Computed values

In the lab, NbReS4 (alloy, P-6m2) shows an optical gap of 1.03 eV (1 layer, FTIR absorption onset). At the HSE06+D3(BJ) level, a 2D slab of NbReS₄ (P-1, #2) (1L nanosheet) (remark: doubtful) shows a calculated band gap of 0.62 eV. At the r2SCAN+rVV10 level, a Cu substitutional on Co in Ir₄CoAl₅ (P4/mmm, #123) (1 of 4 replaced) (remark: doubtful: it includes the strain energy of another functional's geometry) shows a substitution energy of 0.83 eV. Experiment gives SnO2 (Pbcn) a band gap of 3.74 eV (film, optical transmission). At the r²SCAN level, Ir substituting for Sn in α-PbO2-type SnO2 (Pbcn) (1 in 8) shows a calculated widest gap near the Fermi level of 0.888 eV and a calculated gap between filled and empty levels of 0.697 eV. At the optB86b-vdW level, a (010)-oriented surface of SiGe₂N₄ (P2₁/m, #11) (thickness t = 4.5 Å) (remark: doubtful: it includes the strain energy of another functional's geometry) shows a surface energy of 2.56 J/m2. According to MACE-MPA-0 (machine-learned potential), a neutral Pd-on-Se antisite (3-fold site) in Pd₅Se₈ (I-4m2, #119) (26-atom cell, Pd-rich growth conditions) has a defect formation energy of 0.20 eV. According to MS-PBEl, Be₄Si₄SbNAs₆ (P1, #1) (remark: doubtful: the gap is so narrow that the bands may be inverted) has a hole mass (harmonic mean over directions) of 0.253 m_e. At the r²SCAN level, ordered Hf₀.₅Ti₁.₅VSi₂Ge (Pmm2, #25) shows a volume of 14.8 Å³/atom. According to r2SCAN+D3(BJ)-ATM, a (11-20)-oriented surface of K₆O₂Se (P-31m, #162) (thickness t = 10.3 Å) has a surface energy of 0.34 J/m2. At the HSE06 level, TaNbCr₃Ni (P2/m, #10) shows a calculated band gap of 0.00 eV. At the PBE0 level, a Ge substitutional on Sb in Cs₂K₂ZnSb₂ (R-3m, #166) (1 of 8 replaced) shows a net spin moment of the cell of 1 μB and a largest spin moment on one atom of 0.251 μB. According to PBE0, ordered In₀.₇₅Al₀.₂₅Se₀.₇₅S₀.₂₅ (P1, #1) has a calculated band gap of 2.40 eV. At the r2SCAN+SOC level, Mg₂La₃Pt₂AuIn (Amm2, #38) shows a density of states within about 0.4 eV of the Fermi level of 0.664 states/eV per atom. According to r²SCAN, FeAuZn (P4/nmm, #129) has an energy of formation of -0.06 eV/atom. According to r²SCAN, the (010) surface of Fe2P2O7 (P21/c) (14.7 Å film) has a surface energy of 0.66 J/m2. At the r²SCAN level, a neutral Si-on-Ge antisite (site 2 of 2) in Si₄CGe₃ (Pmm2, #25) (supercell of 32 atoms) shows a mean outward shift of the defect site's first shell of neighbours of -0.031 Å and a largest shift of a host atom of 0.033 Å. According to HSE06+D3(BJ), a sheet of HfTiSe4 (C2/m) (1 layer) has a calculated smallest direct gap of 0.659 eV.